compound  space group  system  method  mean atomic volume [Å³ per atom]  lab value
Ga2TeS  P4/mmm  -  DFT-PBEsol  21.2  -
In₄Al₂P₃Sb₂As  No. 146  (101̄0) biaxial strain, ε = -0.75%  DFT-PBEsol  26.5  -
V6Ru7  R-3m  -0.75% uniaxial strain along [0001]  PET-OMat-S (machine-learned potential)  13.6  -
LuInS₃  No. 36  -  r²SCAN+D3(BJ)  24.8  -
FePtNi14  Amm2  -1.5% biaxial strain in the (100) plane  DFT-PBEsol  10.6  -
CoAgSn₆  No. 148  -  DFT-HSE06  24.1  -
chalcopyrite silver aluminum disulfide  -  -  PBEsol+D3  20.5  volume = 20.80 Å³/atom (diffraction)
Pb2HfZrO6  Fm-3m  -  SevenNet-l3i5 (machine-learned potential)  14.6  -
LaPdAl  No. 12  -  DFT-PBEsol  22.4  -
ScZr₄TiGe₄  No. 83  -  DFT-r2SCAN  19.0  -
Ga₆P₃AsSb₂  No. 156  -  r²SCAN+D4  23.1  -
La₄SnPbO₁₀  No. 10  -  DFT-HSE06  13.8  -
FeMo₄CoAl₆  No. 38  -  DFT-PBEsol  14.1  -
Au₂Pd₃NiIn₂  No. 38  -  DFT-PBEsol  15.8  -
Cs₂NaCrF₆  No. 225  -  DFT-PBEsol  16.2  Cs2NaCrF6 (R-3m): volume = 17.06 Å³/atom (diffraction)
LuCoGa5  P4/mmm  -  DFT-PBEsol  16.1  -